Computed values

With WC, we obtain for B11 TiCu a mean density of states in a window of roughly ±0.2 eV centred on E_F of 0.620 states/eV per atom and an average band velocity magnitude at E_F of 3.847 10⁵ m/s.

Calculations on MoNiGe (space group P-6m2) with HSE yield a ΔH_f of -0.03 eV per atom.

With HSE, we obtain for cubic perovskite CsVF3 an effective mass of electrons of 0.79 mₑ.

With AM05, we obtain for Cd2SeS (space group P-4m2) (2 + 2 superlattice) a volume per atom of 26.8 Å³ per atom.

In experiments on unstrained ZnS (phase not stated), the electronic permittivity is 5.13 (square of refractive index) and the refractive index is 2.35 (nominal, over 0.4-20 um). In experiments on unstrained ZnS (wurtzite, P63mc), the size of the birefringence is 0.02. Calculations on 15R-zinc(II) sulfide (space group R3m) (+1.6% isotropic strain within the (0001) plane) with EV93 yield a direction-averaged optical dielectric constant of 5.266, an isotropically averaged refractive index n(λ → ∞) of 2.295 and a birefringence Δn (n_e − n_o) of -0.004.

With GGA-PBEsol, we obtain for TaNbW8Mo2 (space group Cm) (remark: doubtful: it relaxed to a cell whose proportions differ from the given one's by over 8%) a volume per atom of 15.9 Å³ per atom.

With HSE, we obtain for HfV3P2 (space group I4mm) (-1.5% isotropic strain within the (110) plane) (remark: without LO-TO splitting) an ω_max(Γ) of 465 cm⁻¹.

With r²SCAN, we obtain for AgLaZnIn2 (space group I-4m2) a mean density of states in a window of roughly ±0.2 eV centred on E_F of 0.399 states/eV per atom, an intraband plasma frequency ω_p (isotropic average) of 5.141 eV, a free-carrier plasma energy in the ab plane of 4.902 eV, an unscreened plasma frequency along c of 5.587 eV, a ρ × λ (directional average) of 15.56 10⁻¹⁶ Ω m² and an ab-plane ρ × λ of 17.10 10⁻¹⁶ Ω m².

Calculations on Ni5Ge (space group C2/m) with BEEF-vdW yield a computed E_g of 0.00 eV.

Calculations on CsKRb2Li4Te4 (space group I4mm) (+0.75% isotropic strain within the (001) plane) with r²SCAN yield a volume per atom of 33.1 Å³ per atom.

With MACE-MPA-0 (machine-learned potential), we obtain for WVN (space group P3m1) an elastic tensor component C11 of 254.3 GPa, an elastic tensor component C12 of 131.1 GPa, an elastic tensor component C13 of 172.7 GPa, an elastic tensor component C33 of 261.4 GPa and an elastic tensor component C44 of -3.53 GPa.

Calculations on NiCoGe2Si2 (space group R3m) with SevenNet-l3i5 (machine-learned potential) yield a Hill-averaged shear modulus G_H of 27.42 GPa, a VRH Young's modulus of 77.13 GPa, an elastic tensor component C11 of 181.1 GPa, an elastic tensor component C12 of 123.8 GPa, an elastic tensor component C13 of 114.5 GPa and an elastic tensor component C33 of 169.9 GPa.

Calculations on LiYSe2 (space group P-3m1) with PET-OMAD-S+D3(BJ) (machine-learned potential) yield a Hill-averaged shear modulus G_H of 32.00 GPa, a VRH Young's modulus of 77.86 GPa, an elastic tensor component C11 of 101.5 GPa, an elastic tensor component C12 of 31.96 GPa, an elastic tensor component C13 of 15.01 GPa and an elastic tensor component C33 of 88.72 GPa.

With SevenNet-0 (machine-learned potential), we obtain for LuInO2F2 (space group Pc) (remark: doubtful) a mixing energy relative to InOF and LuOF in the P21/c structure of 17.20 meV per atom.

Calculations on BaIr2Cu (space group R3m) with GGA-PBEsol yield a mean density of states in a window of roughly ±0.2 eV centred on E_F of 1.046 states/eV per atom, an average band velocity magnitude at E_F of 2.494 10⁵ m/s, a Hill-averaged shear modulus G_H of 39.01 GPa, a VRH Young's modulus of 103.5 GPa, an elastic tensor component C11 of 274.6 GPa and an elastic tensor component C12 of 109.6 GPa.

Calculations on Mo3WS4Se4 (space group P1) with HSE06+D3(BJ) yield a computed E_g of 1.20 eV.

With rVV10, we obtain for Lu3BiO4Br4 (space group I4mm) a volume per atom of 20.5 Å³ per atom.

As measured, CN (Pbca) has a highest zone-centre phonon of 2340 cm⁻¹ (20 K, Raman spectroscopy). Calculations on CN (space group Pnnm) with HISS (remark: without LO-TO splitting) yield an ω_max(Γ) of 1464 cm⁻¹.

With vdW-DF3-opt2, we obtain for BSi2As (space group I-42d) (under 1.5 GPa pressure) a volume per atom of 16.2 Å³ per atom.

Calculations on Mg2SeTe (space group P3m1) with GGA-PBEsol yield a lowest zone-center optical phonon frequency (negative if imaginary) of 45.34 cm⁻¹, a mean phonon thermal conductivity κ_ph at a temperature of 300 K of 7.984 W m-1 K-1, a κ_L perpendicular to c at 300 K of 8.480 W m-1 K-1, a phonon thermal conductivity along the c-axis at 300 K of 6.992 W m-1 K-1 and a mean κ_lat of the monoisotopic crystal at T = 300 K of 8.315 W m-1 K-1.

Calculations on Cd7S2Te5 (space group R3m) with PET-MAD-S 1.6 (machine-learned potential) yield an incompressibility of 42 GPa.

With OFR2, we obtain for Ni2PtAg3Bi6 (space group R-3) (-1% isotropic strain within the (0001) plane) a computed E_g of 0.00 eV.

With r²SCAN, we obtain for MoPd5 (space group Cmmm) (remark: without LO-TO splitting) an ω_max(Γ) of 219 cm⁻¹.

Calculations on Hf5TiS6 (space group P-62m) (+2% biaxial strain in the (0001) plane) with GGA-PBEsol yield a mean density of states in a window of roughly ±0.4 eV centred on E_F of 0.169 states/eV per atom, a strain-induced change in total energy of 10.41 meV per atom and an average in-plane stress (tensile positive) of 5.059 GPa.

When unstrained Y2Si2O7 (C2/m) is measured, the volume is 12.92 Å³/atom (280 K, diffraction). With GGA-PBEsol, we obtain for β-YDS (space group C2/m) (-2% isotropic strain within the (001) plane) a volume per atom of 12.7 Å³ per atom.

Calculations on Pd5Al (space group P4/mmm) with r²SCAN yield a ΔH_f of -0.40 eV per atom.

Calculations on BaSnTe2 (space group R-3m) with PBEsol+SOC yield a computed E_g of 0.98 eV.

With HSE, we obtain for LiAg2Al (space group Fm-3m) (in the YAg2Al lattice) a mean density of states in a window of roughly ±0.2 eV centred on E_F of 0.285 states/eV per atom and an average band velocity magnitude at E_F of 12.65 10⁵ m/s.

When MgTa2O6 (P42/mnm) is measured, the volume is 11.38 Å³/atom (diffraction). Calculations on magnesium ditantalate (space group C2/m) with HSE12s+SOC (remark: doubtful: the cells may differ in a second way, such as a distortion that only some of them made, so their differences needn't come from the stated change) yield a volume per atom of 12.2 Å³ per atom.

Calculations on orthorhombic antimony(III) selenide (-1% isotropic strain within the (010) plane) with HSE06+D3 yield a lowest zone-center optical phonon frequency (negative if imaginary) of 16.38 cm⁻¹.

With PET-MAD-S 1.6 (machine-learned potential), we obtain for NaSrAs (space group F-43m) a longitudinal sound speed in the polycrystalline material of 4.077 km s⁻¹, a transverse acoustic velocity v_T in polycrystalline form of 2.315 km s⁻¹ and a θ_D from elastic constants of 243.7 K.

Calculations on Cu2In2SO3 (space group Cm) with r²SCAN (remark: doubtful: the cells may differ in a second way, such as a distortion that only some of them made, so their differences needn't come from the stated change) yield an effective mass of electrons of 0.44 mₑ.